First-principles data

We ran GGA-PBEsol on MgBe2Zn2S5 [R3m, No. 160] (-3% biaxial strain in the (10-10) plane) and found that its volume per atom is 17 Å^3/atom. We ran rVV10 on hexachlorobenzene (C6Cl6) and found that its volume per atom is 18 Å^3/atom. We ran PET-OMat-S (machine-learned potential) on Ca2TiBiSe6 [R-3, No. 148] and found that its volume per atom is 28 Å^3/atom. We ran r²SCAN on Tl2NaLaF6 [I4/m, No. 87] and found that its volume per atom is 18 Å^3/atom. When Mg4RuZn3 [P4/mmm, No. 123] is calculated with BEEF-vdW, the volume per atom is 18 Å^3/atom. We ran PET-OMat-S (machine-learned potential) on SrCa3Zn2N2As2 [Pm, No. 6] and found that its volume per atom is 21 Å^3/atom. We ran HSEsol on RhNi3 [Pmmn, No. 59] (remark: doubtful: the cell isn't fully relaxed) and found that its volume per atom is 12 Å^3/atom. When Si6H16O4P2 [P-1, No. 2] is calculated with SevenNet-l3i5+D3(BJ) (machine-learned potential), the volume per atom is 12 Å^3/atom. We ran r²SCAN on Al4P3Sb [P-4m2, No. 115] and found that its volume per atom is 22 Å^3/atom. When Al3AsS3 [Cm, No. 8] is calculated with GGA-PBEsol, the volume per atom is 22 Å^3/atom. When VPt4Si5 [P3m1, No. 156] (+2.4% biaxial strain in the (0001) plane) is calculated with HSE, the volume per atom is 16 Å^3/atom. When 1T-tungsten disulphide [P-3m1, No. 164] is calculated with vdW-DF2, the volume per atom is 20 Å^3/atom. When WS2 (R3m) is measured, the volume is 17.74 Å³/atom (diffraction). We ran r2SCAN+rVV10 on MgNi2Al [P4/mmm, No. 123] and found that its volume per atom is 13 Å^3/atom. When IrCu4Al5 [P4/mmm] is calculated with r2SCAN+rVV10, the volume per atom is 13 Å^3/atom. We ran PET-OMAD-S+D3(BJ) (machine-learned potential) on Li4Cl2IBr [I-4, No. 82] and found that its volume per atom is 22 Å^3/atom. We ran GGA-PBEsol on LaNiGa3 [I4mm] and found that its volume per atom is 18 Å^3/atom. We ran GGA-PBEsol on HfTi3Se8 [C2/m, No. 12] (at 0.5 GPa) and found that its volume per atom is 21 Å^3/atom. When MgCdTe2 [Pmn2_1, No. 31] is calculated with HSE, the volume per atom is 35 Å^3/atom. We ran HSE on Cd2Be4Se3Te3 [P3m1, No. 156] (+1.6% biaxial strain in the (0001) plane) and found that its volume per atom is 24 Å^3/atom. When NbMo2S3Te2Se [Cm, No. 8] is calculated with r2SCAN+D3(BJ), the volume per atom is 21 Å^3/atom. We ran r²SCAN on K3In2Br5 [I4/mmm] and found that its volume per atom is 36 Å^3/atom. When C10H8Br2Cl2N2Pt [P-1, No. 2] (at 4 GPa) is calculated with rVV10, the volume per atom is 11 Å^3/atom. As measured, C10H8Br2Cl2N2Pt (P-1) at ambient pressure has a volume of 13.07 Å³/atom (150 K, diffraction). When LiAg2TaSe4 [P222, No. 16] is calculated with GGA-PBEsol, the volume per atom is 25 Å^3/atom. We ran r²SCAN on tetragonal SrHfO3 [I4/mcm] and found that its volume per atom is 14 Å^3/atom. We ran WC on L10 AuCu (-0.8% uniaxial strain along [110]) and found that its volume per atom is 14 Å^3/atom. In experiments on unstrained AuCu (P4/mmm), the volume is 14.39 Å³/atom (diffraction). When carbon disulphide [P4_2/mnm, No. 136] (at 3 GPa) is calculated with r2SCAN+rVV10, the volume per atom is 21 Å^3/atom. We ran r²SCAN on NaBaTiBiO6 [F-43m, No. 216] (-0.5% biaxial strain in the (001) plane) and found that its volume per atom is 13 Å^3/atom. When CaCu3PdZn2 [Fmm2, No. 42] (+0.8% biaxial strain in the (001) plane) is calculated with r²SCAN, the volume per atom is 15 Å^3/atom. We ran r2SCAN+D3(BJ) on C8H10N14O4 [P-1, No. 2] (+2% biaxial strain in the (001) plane) and found that its volume per atom is 10 Å^3/atom. Measurements on unstrained C8H10N14O4 (P-1) find a volume of 9.96 Å³/atom (150 K, diffraction). When ZrTiPd2Cu2Al2 [P-4m2, No. 115] is calculated with r²SCAN, the volume per atom is 15 Å^3/atom. When Sc6SeTe8 [P3m1, No. 156] (+2% biaxial strain in the (0001) plane) is calculated with rev-vdW-DF2, the volume per atom is 30 Å^3/atom. When HfNbO4 [I-4m2, No. 119] is calculated with r²SCAN, the volume per atom is 14 Å^3/atom.